Calculated properties

Sc-Zr-Nb-Au compound ScZr2NbAu2 (#123) | DFT-r2SCAN | volumetric mass density 9.96 g cm⁻³ | E_compound − E_competing phases 40 meV atom⁻¹ | cohesive energy E_c 5.25 eV atom⁻¹ | D(E_F) 0.93 per eV per atom
potassium iron fluoride KFeF3 (#65) | r²SCAN+U | E_form -2.79 eV atom⁻¹
double perovskite Cs2AgGaBr6, gap: HSE06, wavelength: 589, thickness: 500 | an independent-particle absorption spectrum (r²SCAN+rVV10, shifted to HSE06's gap) | calculated optical absorption edge minus bandgap 0.81 eV | 589 nm refractive index 2.29 | refractive-index anisotropy at 589 nm 0.000
Li2BeP4O12 (I-4) | DFT-HSE06 | calculated direct gap E_g^dir 7.95 eV | volumetric mass density 2.54 g cm⁻³ | E_compound − E_competing phases 46 meV atom⁻¹
calcium platinum oxide Ca4PtO6 (#167) | r²SCAN+rVV10 | atomic volume 12.6 Å³ per atom; vs experiment: volume = 12.87 Å³/atom (296 K, diffraction)
potassium rhodium arsenide K2RhAs2 (#63) | DFT-PBEsol | volumetric mass density 4.17 g cm⁻³ | D(E_F) 0.64 per eV per atom
magnesium zinc beryllium nitride MgZnBe4N4 (#160) | HSEsol | calculated direct gap E_g^dir 3.90 eV | volumetric mass density 3.72 g cm⁻³ | E_compound − E_competing phases 105 meV atom⁻¹
copper vanadium fluoride CuVF7 (#2) | r²SCAN+U | atomic volume 13.2 Å³ per atom
Sc4Ru7Ge2As4 (#42) | DFT-r2SCAN | atomic volume 15.6 Å³ per atom
titanium telluride Ti5Te4 (#87) | DFT-PBE | E_form -0.69 eV atom⁻¹
potassium barium arsenide KBaAs (#129) | a fit to the RPA's screening (on r²SCAN's bands) | range-separation parameter μ 1.13 Å⁻¹
bismuth fluoride BiF3 (#63) | DFT-r2SCAN | calculated electronic band gap 5.92 eV
U4ZrC3 (R-3m) | DFT-PBE | atomic volume 15.3 Å³ per atom
Na2C2O4(CO3) (#11) | DFT-r2SCAN | atomic volume 13.7 Å³ per atom
thallium aluminum molybdenum oxide TlAlMo2O8 (#164) | DFT-r2SCAN | r2SCAN electronic dielectric constant 3.26
thallium sulfide TlS (#140) | DFT-PBE | calculated electronic band gap 0.70 eV; vs experiment: band gap = 0.9 eV
titanium technetium silicide Ti2TcSi6 (#21) | DFT-r2SCAN | K_0 175 GPa
4H-BaRhO3 (#194) | PBEsol+DMFT at 600 K | magnetic-ion contribution to the states at the poorer edge of the DMFT gap (0 if there is no gap or a wide band sets it) 0.0 %
copper molybdenum chloride CuMoCl4 (#63) | r²SCAN+U+rVV10 | largest local moment 2.13 μB | J_s 0.00 T | energy of the lowest non-ferromagnetic order relative to the ferromagnetic state -5 meV per magnetic atom
BeAlAsTe (#29), start: r²SCAN | G₀W₀@r²SCAN | G0W0-corrected r2SCAN minimum direct band gap 3.04 eV | offset of the smallest direct gap above the band gap in G0W0 starting from r2SCAN 0.03 eV
CaCO3 (#182) | DFT-r2SCAN | atomic volume 12.4 Å³ per atom; vs experiment: CaCO3 (R-3c): volume = 12.27 Å³/atom (diffraction)
LiRuO2F2 (#113) | DFT-r2SCAN | largest local moment 1.19 μB | J_s 0.00 T | energy of the lowest non-ferromagnetic order relative to the ferromagnetic state -218 meV per magnetic atom
hexagonal LaBr3 | DFT-HSE06 | calculated electronic band gap 4.65 eV; vs experiment: band gap = 5.9 eV
NiAs-type CrTe | r²SCAN+rVV10 | magnetization M 2.00 μB per atom; vs experiment: saturation moment per atom = 1.25 μB (0 K)
anti-K2NiF4-type Ba4Sb2O | DFT-r2SCAN | calculated electronic band gap 0.97 eV
AuI2 (C2/c) | DFT-r2SCAN | E_form -0.07 eV atom⁻¹
ZrOS (#166), compare: structure | DFT (LDA) | volume in the local-density approximation 15.90 Å³ per atom | E_f (LDA) -2.690 eV atom⁻¹; vs experiment: ZrOS (P213): volume = 15.40 Å³/atom (diffraction)
Na3Li5Fe4O12 (C2) | r²SCAN+U | magnetization M 0.00 μB per atom
manganese iridium nitride Mn6Ir2N (#123) | DFT-r2SCAN | volumetric mass density 10.44 g cm⁻³ | E_compound − E_competing phases 22 meV atom⁻¹ | cohesive energy E_c 4.69 eV atom⁻¹ | D(E_F) 0.45 per eV per atom
barium magnesium silicide BaMg2Si2 (#139) | DFT-r2SCAN | volumetric mass density 3.37 g cm⁻³ | cohesive energy E_c 3.36 eV atom⁻¹ | D(E_F) 0.15 per eV per atom
double perovskite Rb2AgSbCl6 | HSE06 under pressure (with r²SCAN+rVV10's cells and pressures) | HSE06 band gap volume deformation potential 2.69 eV | HSE06 volume deformation potential of the minimum direct band gap 0.80 eV
spinel HgCr2Se4 | DFT-r2SCAN | largest local moment 2.95 μB | J_s 0.44 T; vs experiment: ordered moment = 3 μB (for Cr, 2 K, saturation magnetization per Cr ion), saturation moment per atom = 0.8 μB (spinel)